First-principles data

| crystal | symmetry | experiment | method | result |
|---|---|---|---|---|
| lithium manganese iron oxide LiMnFe₄O₈ | C2/m | - | r2SCAN+U | largest atomic moment 3.95 μB; magnetisation 0.32 T; lead of parallel spins over the best other order -234 meV per magnetic atom |
| cesium copper sulfide CsCuS | P6₃/mmc | - | HSE06 | computed band gap 1.3 eV |
| cobaltous oxide | C222₁ | CoO (Fm-3m): volume = 9.71 Å³/atom (diffraction) | r2SCAN+U | volume 10 Å³ per atom |
| iron orthovanadate | Cc | FeVO4 (P-1): formation enthalpy = -2.0072 eV/atom (298 K) | HSE06 | energy of formation -2.0 eV per atom |
| titanium(III) oxybromide | Pmmn | density = 4.24 g/cm³ (orthorhombic, X-ray diffraction) | PBE | density 3.82 g/cm³; energy above competing phases 27 meV/atom; cohesive energy 5.40 eV/atom; states at Fermi level 0.64 per eV per atom |
| cubic perovskite sodium trifluorozincate | - | NaZnF3 (Pnma): volume = 11.72 Å³/atom (293 K, diffraction) | PBE | volume 13 Å³ per atom |
| Ta4Rh5Sb5 | I-4 | - | r2SCAN | energy of formation -0.6 eV per atom |
| Co3Al | Pm-3m | - | r2SCAN | energy of formation -0.2 eV per atom |